Simulation summary

Measurements on unstrained Si (Fd-3m) find a volume of 20.02 Å³/atom (298 K, diffraction). With r2SCAN, we obtain for R8 Si in R-3 (-1% biaxial strain in the (0001) plane) a mean atomic volume of 18 Å³/atom.

With r²SCAN+rVV10, we obtain for HfSrO3 in P4mm (remark: doubtful) a mean atomic volume of 14 Å³/atom.

Calculations on CdPbSe2 in P3m1 with PBE yield a harmonic mean of the directional hole effective masses of 0.651 m_0.

With WC, we obtain for antifluorite K2Te a calculated minimum vertical band gap of 2.239 eV.

Experimentally, unstrained CsO2 (I4/mmm) has a highest zone-centre phonon of 1134 cm⁻¹ (powder, 295 K, Raman). Calculations on tetragonal CsO2 in I4/mmm ((001) biaxial strain, ε = -3.6%) with PBEsol (remark: without LO-TO splitting) yield an ω_max(Γ) of 1187 cm^-1.

With PET-OMat-S (machine-learned potential), we obtain for GaIn2NSb2 in Imm2 (remark: doubtful: it relaxed to a cell whose proportions differ from the given one's by over 8%) a compression modulus of 48 GPa.

With PBEsol, we obtain for AlInCu in Fmmm a D(E) averaged from about 0.2 eV below to about 0.2 eV above EF of 0.357 states/eV per atom.

With PBEsol, we obtain for CoB in Pnma (uniaxial strain ε = -2.4% along [010]) (remark: doubtful) a D(E) averaged from about 0.2 eV below to about 0.2 eV above EF of 0.271 states/eV per atom.

Calculations on TaLuO4 in P1 with r2SCAN (remark: doubtful: it includes the strain energy of another functional's geometry) yield an energy relative to the P2/c ordering of 76.03 meV per atom.

With PBE+U, we obtain for La3Mn5HfO14 in P321 a calculated band gap on the k-point mesh, which may exceed the true gap (0 if below 0.1 eV) of 0.00 eV.

With r2SCAN, we obtain for OsTiP in P-62m (under biaxial strain of -3% in the (10-10) plane, other dimensions fixed) (remark: doubtful: the average over energy may be far from the value at the Fermi level itself, and can even change the other way) a D(E) averaged from about 0.2 eV below to about 0.2 eV above EF of 0.646 states/eV per atom.

With LDA, we obtain for SnGe5 in P3m1 a D(E) averaged from about 0.2 eV below to about 0.2 eV above EF of 0.079 states/eV per atom.

With rSCAN, we obtain for Ga5InN3Sb3 in Cm a calculated bandgap energy of 0.0 eV.

Calculations on HfLu in P-6m2 with PBE yield a D(E) averaged from about 0.2 eV below to about 0.2 eV above EF of 1.258 states/eV per atom and a mean Fermi velocity ⟨vF⟩ of 2.829 10⁵ m/s.

Calculations on Cd3Hg3SSe5 in P3m1 with PBEsol yield an enthalpy of formation of -0.4 eV per atom.

With HSE06, we obtain for ordered Hf0.25Ti0.75O2 in C2/m a calculated bandgap energy of 3.5 eV.

With LDA, we obtain for TiTaCSi in R3m (remark: doubtful: it includes the strain energy of another functional's geometry) an enthalpy of formation of -0.6 eV per atom.

With PET-MAD-S 1.6 (machine-learned potential), we obtain for Nb2TaTiN4 in P3m1 ((0001) biaxial strain, ε = +3%) a ΔE vs. the undeformed cell of 34.85 meV per atom and a half-trace of the in-plane stress tensor (compression negative) of 17.27 GPa.

Calculations on Pb4HgCo in I422 with PBEsol (remark: without LO-TO splitting) yield an ω_max(Γ) of 159 cm^-1.

With PBE, we obtain for Co2GdSi2 in I4/mmm (uniaxial strain ε = -2.4% along [001]) a mean atomic volume of 15 Å³/atom.

With LDA, we obtain for Co2Ir in P-3m1 (under biaxial strain of +1.6% in the (0001) plane, other dimensions fixed) a D(E) averaged from about 0.2 eV below to about 0.2 eV above EF of 1.036 states/eV per atom, a DOS spin polarization near EF of -17.36 % and a largest atomic spin magnetic moment of 1.606 Bohr magnetons.

Calculations on Zr3N2O3 in Cmcm (under biaxial strain of +2.4% in the (001) plane, other dimensions fixed) with PBE yield a calculated minimum vertical band gap of 2.882 eV.

With MACE-MPA-0 (machine-learned potential), we obtain for InCuSSe in Pmm2 a GH of 20.58 GPa, an aggregate Young's modulus Y (VRH) of 55.19 GPa, a Poisson's ratio νH in the Hill approximation of 0.341, a longitudinal sound velocity vl (polycrystalline) of 4.092 km s⁻¹, a vt (polycrystal) of 2.011 km s⁻¹ and a Debye temperature from elastic constants of 234.4 K.

Calculations on Ga4TeSe2S in P3m1 (-1% uniaxial strain along [11-20]) with PBE0@PBE yield a calculated minimum vertical band gap of 1.639 eV.

With PBE, we obtain for CrSmB4 in Pbam a mean atomic volume of 10 Å³/atom.

Calculations on NiPdGeSi in Pmn2_1 ((100) biaxial strain, ε = -1%) with PET-OMat-S (machine-learned potential) yield a mean atomic volume of 14 Å³/atom.

With PBEsol, we obtain for NbTa2Si6 in C222 an enthalpy of formation of -0.6 eV per atom.

With HSE06, we obtain for BiSb in R3m (remark: doubtful: the gap is so narrow that the bands may be crossed or inverted) a calculated bandgap energy of 0.1 eV.

Experimentally, ZnO (F-43m) has a band gap of 3.27 eV (zinc blende). Calculations on ZnO in F-43m with vdW-DF2 yield a calculated bandgap energy of 0.9 eV.

Calculations on WSSe in Cm (uniaxial strain ε = -1.5% along [010]) with vdW-DF-cx yield a mean atomic volume of 19 Å³/atom.

Calculations on Ni6As2P in P-6 ((0001) biaxial strain, ε = +1.5%) with LDA (remark: doubtful: the k-mesh, or the interpolation on it, may be too coarse) yield a D(E) averaged from about 0.2 eV below to about 0.2 eV above EF of 0.665 states/eV per atom.

Calculations on AgNi in R-3m with AM05 (remark: doubtful: it includes the strain energy of another functional's geometry) yield an enthalpy of formation of 0.3 eV per atom.